| Formula | Space group | Case | lab value | Method | Remark | E_f [eV/atom] |
|---|---|---|---|---|---|---|
| B2 RhAl | Pm-3m | - | formation enthalpy = -212.7 kJ/mol (powder, direct synthesis calorimetry) | RPBE | - | -1.07 |
| GaAlP2 | P3m1 | P3m1 order with 25% unlike pairs | - | RPBE | - | -0.52 |
| Cu4AlGa3O8 | P-3m1 | - | - | GGA-PBE | - | -1.50 |
| Co3Pt3Cu2 | R3m | - | - | r²SCAN | doubtful: it includes the strain energy of another functional's geometry | -0.01 |